First-principles data

- ZnSiN2 [No. 156]: PBEsol (remark: doubtful) static dielectric constant κ 10.6
- Co [Fm-3m], (111) surface, 8.1 Å film: PBEsol DOS near EF (about ±0.2 eV) 0.843 states/eV per atom, degree of spin polarisation around EF -63.83 %, highest spin moment of any atom 1.742 μB
- Al4As3Sb [No. 160]: PBE formation energy per atom -0.38 eV atom⁻¹
- hexagonal SnMn3: LDA DOS near EF (about ±0.4 eV) 0.976 states/eV per atom, degree of spin polarisation around EF -41.00 %, highest spin moment of any atom 3.604 μB [lab value: ordered moment = 3 μB (hexagonal, AB-stacked breathing kagome, for Mn, neutron diffraction)]